Task: estimate the r2SCAN+SOC result for LaNbS4 (P2/c).
Answer: cell volume per atom 23.7 A^3/atom

Q: What does vdW-DF-cx give for Fe2GeS4 (I-42m)?
A: The electronic density of states near the Fermi level (within about 0.2 eV) is 0.715 states/eV per atom and the largest on-site spin moment is 2.451 Bohr magnetons.
In experiments on Fe2GeS4 (phase not stated), the ordered moment is 3.6 μB (for Fe, 4.2 K, Fe II site).

Q: What does PET-OMat-S (machine-learned potential) give for Rb4Au4Se2TeS (Imm2)?
A: The cell volume per atom is 36.4 A^3/atom.

Q: What does MVS give for Co2FeAl (Fm-3m) (-3.6% strain along [001], no Poisson relaxation)?
A: The electronic density of states near the Fermi level (within about 0.2 eV) is 0.450 states/eV per atom, the Fermi velocity averaged over the Fermi surface is 4.591 10⁵ m/s, the spin polarization near the Fermi level is -25.61 % and the largest on-site spin moment is 2.946 Bohr magnetons.
Experiment gives CoFe0.5Al0.5 (Pm-3m) an ordered moment of 2.68 μB (film, 10 nm, for Fe, 300 K, XMCD sum rules).

Task: estimate the SCAN+rVV10 result for Cd2In2O5 (R3m).
Answer: electron effective mass 0.13 m_0

Task: estimate the GFN1-xTB (tight binding) result for InAl2P2As (I-4m2) (remark: without LO-TO splitting).
Answer: highest optical phonon frequency at Γ 389 cm-1

Q: What does r2SCAN give for scandium tantalate (Cmc2_1) (remark: without LO-TO splitting)?
A: The highest optical phonon frequency at Γ is 967 cm-1.

Q: What does PET-OMAD-S (machine-learned potential) give for Ga3Al5As4Sb4 (R3m)?
A: The lowest optical-branch frequency at the BZ center (negative for an imaginary mode) is 25.99 cm-1, the average κ_L at 300 K is 15.96 W/(m·K), the phonon thermal conductivity perpendicular to the c-axis at 300 K is 18.54 W/(m·K), the phonon thermal conductivity along the c-axis at 300 K is 10.81 W/(m·K) and the isotropic average of the lattice thermal conductivity tensor at 300 K in the absence of isotopic disorder is 16.14 W/(m·K).